Calculated properties

## orthorhombic MoWIrPt5 [Amm2], (1,1) superlattice
PET-OMat-S (machine-learned potential) results
bulk modulus: 272 GPa

## tetragonal BaCdBiH [P4/nmm]
M08-SO results
median energy of the optical transitions: 5.264 eV

## hexagonal calcium zinc oxysulfide (CaZnOS) [P63mc]
PBEsol results
computed band gap: 2.74 eV
expt.: band gap 3.7 eV (hexagonal)

## tetragonal Ni2Al3 [I4/mmm]
BEEF-vdW results
computed band gap: 0.00 eV

## monoclinic Mg2CoRhGa3 [Cm], (1,1) superlattice
PET-OMat-S (machine-learned potential) results
formation energy: -0.37 eV/atom

## hcp elemental silver [P63/mmc]
LDA results
elastic constant C33: 222.6 GPa
elastic constant C44: 31.26 GPa
Poisson's ratio (Hill average): 0.367
longitudinal speed of sound in a polycrystal: 4.064 km/s
transverse speed of sound in a polycrystal: 1.865 km/s
elastic Debye temperature: 246.9 K
expt.: Ag (Fm-3m): longitudinal speed of sound 3600 m/s (typical value), transverse speed of sound 1.59 km/s (polycrystal, 293 K); Ag (fcc, Fm-3m): Poisson's ratio 0.37; Ag (phase not stated): Debye temperature 225 K (bulk value, not surface)

## triclinic AgAuAl2 [P-1], (2,2) superlattice
MACE-MPA-0 (machine-learned potential) results
bulk modulus: 91 GPa

## Cs2Al2BiAsH2 [P3m1], 1 + 1 superlattice
r²SCAN results
hole mass (harmonic mean over directions): 0.184 m_e

## Cu2AlGaTe4 [Pc], 2 + 2 superlattice
HSE06 results
computed band gap: 1.53 eV
expt.: Cu2AlGaTe4 (alloy, I-42d): band gap 1.45 eV (nanostructure)

## CuIrAl4 [Pmmn], 2 + 2 superlattice
HSE06 results
density of states within about 0.4 eV of the Fermi level: 0.327 states/eV per atom

## orthorhombic MoAsP [Pca21], (2,2) superlattice
LDA results
remark: doubtful: it includes the strain energy of another functional's geometry
formation energy: -0.43 eV/atom

## tetragonal Nb5RuSi2 [P-4m2]
r2SCAN+D3(BJ)-ATM results
formation energy: -0.53 eV/atom

## A15 Mo3Si [Pm-3n]
HSEsol results
volume: 14.1 Å³/atom
expt.: volume 14.64 Å³/atom (diffraction)

## rhombohedral Nb2Ta2Co6AgIr [R3m], (1,1) superlattice
r²SCAN results
density: 12.32 g/cm³
mean distance to the nearest neighbour: 2.510 Å
lattice constant a: 4.802 Å
lattice constant c: 24.32 Å
mean distance from Ir to its 6 nearest neighbours: 2.426 Å
mean distance from Ag to its 6 nearest neighbours: 2.484 Å

## trigonal Sr2MnZnO2SeS [P3m1], (2,2) superlattice
N12-SX results
net magnetic moment: 0.62 μB/atom

## MoWSiGe3 [Cm], 2 + 2 superlattice
LDA results
remark: doubtful: it includes the strain energy of another functional's geometry
formation energy: -0.21 eV/atom